Calculated properties

According to PBEsol, LaAgAu2 (space group I4/mmm) has an E_f of -0.53 eV atom⁻¹.
At the LDA level, Hf2H4SeS3 (space group Cm) (remark: doubtful: it includes the strain energy of another functional's geometry) shows an E_f of -0.97 eV atom⁻¹.
According to HSE06, Pd3Ti2 (space group C2/m) (remark: doubtful: it relaxed to a cell whose proportions differ from the given one's by over 8%) has an E_f of -0.68 eV atom⁻¹.
According to AM05, Zn2SrRbKSe4 (space group Cm) (remark: doubtful: it includes the strain energy of another functional's geometry) has an E_f of -1.15 eV atom⁻¹.
According to MACE-MPA-0 (machine-learned potential), AlAuPt2 (space group P4/mmm) has an E_f of -0.54 eV atom⁻¹.
At the MS1 level, CsYIn2Cl6 (space group R3) shows an E_f of -1.73 eV atom⁻¹.
According to WC, In2Rh (space group Cmc21) (remark: doubtful: it includes the strain energy of another functional's geometry) has an E_f of -0.29 eV atom⁻¹.
At the OFR2 level, MgRhNi2C (space group P4/mmm) (remark: doubtful: it includes the strain energy of another functional's geometry) shows an E_f of -0.20 eV atom⁻¹.
At the PBEsol level, VScBa2O6 (space group Fm-3m) shows an E_f of -3.09 eV atom⁻¹.
According to rev-vdW-DF2, silicon(IV) sulfide (space group Pna21) has an E_f of -0.72 eV atom⁻¹. Experiment gives SiS2 (Ibam) a formation enthalpy of -250 kJ/mol (298 K, thermochemical tables).
According to WC, AgCu2Ru3 (space group P3m1) (remark: doubtful: it includes the strain energy of another functional's geometry) has an E_f of 0.28 eV atom⁻¹.
At the optPBE-vdW level, Al8NiTi2 (space group P4/mmm) shows an E_f of -0.42 eV atom⁻¹.